Computed values

rev-vdW-DF2 predicts that r-BN ((0001) biaxial strain, ε = -1%) has a volume per atom of 8.7 Å³/atom. Experiment gives unstrained BN (F-43m) a volume of 5.91 Å³/atom (diffraction).

rVV10 gives monoclinic ZrSn₂S₂Se₄ in No. 12 (under 0.5 GPa) a volume per atom of 25.4 Å³/atom.

r²SCAN gives orthorhombic RuCu₂ in No. 71 a volume per atom of 12.3 Å³/atom.

PET-MAD-S 1.6 (machine-learned potential) predicts that orthorhombic TeO₂ in No. 43 (+2% uniaxial strain parallel to [010]) has a volume per atom of 15.9 Å³/atom. When unstrained TeO2 (P41212) is measured, the volume is 14.66 Å³/atom (diffraction).

GAM gives trigonal SrRu₂O₆ in No. 162 ((101̄0) biaxial strain, ε = -0.8%) a volume per atom of 14.0 Å³/atom.

HSE06 predicts that rhombohedral WVC₂ in No. 166 has a volume per atom of 9.5 Å³/atom.

r²SCAN+D4 gives CdSe in P42/mnm a volume per atom of 30.0 Å³/atom. Measurements on CdSe (P63mc) find a volume of 28.05 Å³/atom (diffraction).

PET-MAD-S 1.6 (machine-learned potential) gives hexagonal KAuI₂ in No. 194 (remark: doubtful: it relaxed to a cell whose proportions differ from the given one's by over 8%) a volume per atom of 52.6 Å³/atom.

HSE06 gives monoclinic PbCl₂ in No. 11 ((100) biaxial strain, ε = +0.5%) a volume per atom of 30.5 Å³/atom. Experimentally, unstrained PbCl2 (Pnma) has a volume of 25.91 Å³/atom (diffraction).

LDA gives orthorhombic VMoSiGe in No. 25 a volume per atom of 14.0 Å³/atom.

SevenNet-l3i5 (machine-learned potential) predicts that tetragonal Ca₂CuO₂F₂ in No. 139 has a volume per atom of 13.2 Å³/atom.

r²SCAN gives tetragonal Ag₉Li in No. 123 a volume per atom of 17.0 Å³/atom.

r²SCAN gives CeIrSi3 in I4mm (remark: doubtful) a volume per atom of 17.7 Å³/atom.

PBEsol predicts that orthorhombic WSi₂ in No. 69 has a volume per atom of 13.4 Å³/atom. When WSi2 (I4/mmm) is measured, the volume is 13.48 Å³/atom (diffraction).

CHGNet 0.3.0 (machine-learned potential) predicts that Ti₂AlN MAX phase ((0001) biaxial strain, ε = +1%) has a volume per atom of 13.4 Å³/atom.

r²SCAN gives ZnSnF6 in R-3 a volume per atom of 13.3 Å³/atom. In experiments on ZnSnF6 (R-3), the volume is 13.55 Å³/atom (diffraction).

LDA predicts that monoclinic Cd₂HfO₄ in No. 12 ((001) biaxial strain, ε = +0.75%) has a volume per atom of 13.0 Å³/atom.

r²SCAN predicts that tetragonal KAgC₂ in No. 123 has a volume per atom of 23.9 Å³/atom.

SOGGA gives hexagonal LaIrZn in No. 187 (+2.4% uniaxial strain parallel to [11̄00]) a volume per atom of 21.0 Å³/atom.

PBEsol predicts that monoclinic Li₂In₂Se₃Te in No. 5 has a volume per atom of 27.3 Å³/atom.

PBEsol gives rhombohedral Ra₂AsI in No. 166 a volume per atom of 43.9 Å³/atom.

r²SCAN gives rhombohedral TaMo₆ in No. 166 a volume per atom of 15.9 Å³/atom.

PET-MAD-S 1.6+D3(BJ) (machine-learned potential) predicts that triclinic ordered MgAs₀.₅P₃.₅ in No. 1 has a volume per atom of 19.7 Å³/atom.

PET-MAD-S 1.6 (machine-learned potential) gives orthorhombic Nb₂Pd₃Pt₃ in No. 21 a volume per atom of 15.5 Å³/atom.